Calculated properties

| Crystal | Space group | Case | Method | Remark | Result | experimental value |
|---|---|---|---|---|---|---|
| Cd2STe | P3m1 | +1.5% (0001) biaxial strain | PET-OMAD-S (machine-learned potential) | - | volume 29.8 Å³/atom | - |
| soda niter (NaNO3) | - | -3% (0001) biaxial strain | PBE | - | ε(0) 5.8 | unstrained NaNO3 (R-3c): static permittivity = 6.85 (powder, 292 K, radio-frequency dielectric measurement) |
| In4SeS | P3m1 | - | r2SCAN+rVV10 | doubtful: it includes the strain energy of another functional's geometry | formation energy -0.40 eV atom⁻¹ | - |
| MgZn3O4 | P3m1 | -1% uniaxial deformation along [0001] | PBE | - | a-axis lattice constant 3.303 Å; unit-cell parameter c 10.41 Å; ρ 4.800 g cm⁻³; average nearest-neighbor distance ⟨d_NN⟩ 1.997 Å; shortest center-to-vertex distance in the O coordination polyhedron 1.985 Å; maximum distance from O to its first-shell neighbors 2.015 Å | - |
| MgCo2Sn2S2 | C2/m | - | PET-OMat-S (machine-learned potential) | - | formation energy -0.24 eV atom⁻¹ | - |
| Ba3TiO5 | I4/mcm | - | B3LYP | - | theoretical VBM–CBM gap 4.48 eV | - |
| WMoO6 | P21/m | -1.5% (001) biaxial strain | PBEsol | - | a-axis lattice constant 3.904 Å; unit-cell edge length b 5.223 Å; unit-cell parameter c 10.74 Å; ρ 5.697 g cm⁻³; average nearest-neighbor distance ⟨d_NN⟩ 1.817 Å; shortest center-to-vertex distance in the O coordination polyhedron 1.720 Å | - |
| ZrC | P63mc | P63mc configuration 2 prior to optimization | RPBE | doubtful: it includes the strain energy of another functional's geometry | energy per atom referenced to form 1 in space group P63mc 8.04 meV atom⁻¹ | - |